DFT results

## BiInGa2O6 (R3), +3.6% shear strain between [1-100] and [0001]
PBE0@PBE results
calculated min. direct gap: 4.298 eV

## alpha-germanium(II) telluride (R3m, #160), -0.75% biaxial strain in the (0001) plane
revPBE results
remark: without LO-TO splitting
ω_max(Γ): 168 cm-1
lab value: unstrained GeTe (rhombohedral ferroelectric, R3m): highest zone-centre phonon 127 cm⁻¹ (Raman scattering)